Q: What does GGA-PBEsol give for rock-salt ScS (Fm-3m)?
A: The bulk modulus is 112 GPa.

Q: What does rev-vdW-DF2 give for CrVS4 (P-6m2) (biaxial ε∥ = -0.75%, (0001) plane)?
A: The magnetic moment is 0.07 μB per atom.

Q: What does PBE+U give for Sr3WV2O9 (P63/mmc)?
A: The volume is 13.2 Å³ per atom.

Q: What does SevenNet-l3i5 (machine-learned potential) give for layered perovskite Sr2MoO4 (I4/mmm) (+1.6% biaxial strain parallel to (100), zero out-of-plane strain)?
A: The energy relative to the unstrained cell is 6.666 meV/atom and the mean in-plane stress, positive in tension is 4.283 GPa.

Q: What does rev-vdW-DF2 give for hexagonal BN (biaxial ε∥ = +3%, (0001) plane)?
A: The calculated band gap is 3.25 eV.
As measured, unstrained BN (hexagonal, P63/mmc) has a band gap of 5.8 eV (298 K).

Task: estimate the GGA-PBEsol result for EuFe2As2 (I4/mmm).
Answer: magnetic moment 1.37 μB per atom
In the lab, EuFe2As2 (Fmmm) shows a saturation moment per atom of 1.4 μB (in a saturating field, along c, 2 K, SQUID magnetometry).

Task: estimate the GGA-PBEsol result for ordered Sn0.5Ge0.5S (P4/mmm).
Answer: volume 21.4 Å³ per atom

Task: estimate the GGA-PBE result for GeSi4C4Sn (Imm2) (remark: doubtful: the k-mesh, or the interpolation on it, may be too coarse).
Answer: density of states within about 0.2 eV of the Fermi level 0.141 states/eV per atom